Co4SiO8 [F-43m, #216]
functional: r2SCAN+U
total magnetic moment per atom: 0.0 Bohr magnetons per atom

Y2PaTc2 [C2/c, #15]
functional: GGA-PBEsol
rigidity modulus: 45 GPa
E: 118 GPa

BPH4 [Pmn2_1, #31], (010)-oriented surface
functional: r2SCAN+rVV10
surface energy σ: 0.1 J m⁻²

Gd3NiSb3 [Imm2, #44]
functional: r²SCAN
rigidity modulus: 43 GPa
E: 107 GPa

RuSb2Te [P2_1/c, #14], temperature: 300, grain: 50
functional: r²SCAN
r2SCAN Boltzmann-transport lattice thermal conductivity κl along the best-conducting direction at 300 K: 10.90 W/m-K
isotopically pure average lattice thermal conductivity at 300 K (r2SCAN, BTE): 10.61 W/m-K
relative weight of four-phonon processes in the scattering of heat-conducting phonons at 300 K (r2SCAN Boltzmann transport): 3.0 %
phonon mean free path at which the normalized cumulative κL reaches 0.5 (BTE with r2SCAN, T = 300 K): 164.1 nm
κL along a at 300 K (BTE, r2SCAN): 10.85 W/m-K
component of the lattice thermal conductivity tensor along b at 300 K (DFT-r2SCAN, BTE): 9.86 W/m-K
measured: RuSb2Te (alloy, Im-3): thermal conductivity = 2.8 W/(m K) (295 K, less the electrons' part, measured total less Wiedemann-Franz part)

Mg3HgPo4 [Pmn2_1, #31]
functional: r2SCAN+rVV10
ρ_calc: 6.25 g/cc
decomposition energy (negative if stable): 24 meV per atom
cohesive energy (E_coh): 2.53 eV/atom

KGa5SnP6 [R3m, #160]
functional: HSE
mean atomic volume: 22 A^3/atom

Sm6Ni20As13 [P-6]
functional: r2SCAN+rVV10
ρ_calc: 8.84 g/cc
decomposition energy (negative if stable): -20 meV per atom
electronic density of states at the Fermi level N(EF): 0.59 per eV per atom

HgTa3O7F3 [Amm2, #38], (011)-oriented surface
functional: r²SCAN
remark: perhaps lowered by a distortion
surface energy σ: 1.0 J m⁻²

Ta2ZnAl5 [P4/mmm, #123], spin-orbit: if heavy
functional: the Boltzmann equation for a metal (r2SCAN, scaled by Ziman's formula, with PBEsol's spin-orbit correction)
phonon-limited resistivity at 77 K from the Ziman formula (r2SCAN, including any spin-orbit correction): 3.23 μΩ-cm

Cs3Fe2AuAl2H12 [P-1, #2]
functional: HSE
calculated direct band gap: 3.20 eV
calculated Eg^SOC: 3.10 eV

CsRbPbSi [I4_1/a, #88]
functional: r²SCAN
mean atomic volume: 41 A^3/atom

DySi3O [P2_1/m, #11]
functional: r2SCAN+rVV10
mean atomic volume: 19 A^3/atom

WMoN [P-421m]
functional: GGA-PBEsol
mean atomic volume: 12 A^3/atom

Cs2Na3InO4 [P2_1/c, #14]
functional: G0W0 from r2SCAN
calculated Eg^dir (G0W0, no excitonic effects): 4.50 eV

SnP [Cmcm, #63]
functional: r²SCAN
formation enthalpy: 0.1 eV/atom

Rh3Ir5Sb8Se6S2 [P1, #1]
functional: r²SCAN
formation enthalpy: -0.6 eV/atom

Rh4AgIn5 [R-3m]
functional: r²SCAN
mean atomic volume: 18 A^3/atom

MgSnSb2 [I-42d], temperature: 900, bands: hse06, carriers: electrons, doping: 19
functional: r2SCAN's bands fitted to HSE06's (with spin-orbit coupling)
Eg used (HSE06+SOC): 0.81 eV

Ru2AlSi [Fm-3m, #225]
functional: r²SCAN
formation enthalpy: -0.8 eV/atom

ScSiTe3 [R-3, #148], temperature: 900, bands: hse06, doping: 19
functional: Boltzmann transport at a constant relaxation time (r2SCAN's bands fitted to HSE06's, with spin-orbit coupling)
CRTA Seebeck coefficient α at 900 K for 10¹⁹ cm⁻³ electron doping: -492 μV K⁻¹
m*_cond (10¹⁹ electrons/cm³, 900 K): 0.81 m_e
complexity factor at 900 K under 10¹⁹ cm⁻³ electron doping: 2.6
n-type PF_max (900 K, τ = 10 fs): 42.2 μW/(cm K²)
best-axis power factor S²σ at optimal electron doping at 900 K for a relaxation time of 10 fs: 63.3 μW/(cm K²)
thermoelectric power factor (PF) anisotropy ratio, best/worst axis, with electron doping optimized for the best axis (T = 900 K): 663.7

NaLa3In2Se8 [Cmc21]
functional: r²SCAN
calculated direct band gap: 1.41 eV

Zr11Sn2Te3 [F222, #22], (010)-oriented surface
functional: r2SCAN+rVV10
work function: 3.2 eV

TlInF6 [R-3, #148]
functional: r2SCAN, without spin-orbit coupling, averaged at 300 K
average effective mass of holes: 2.61 m_e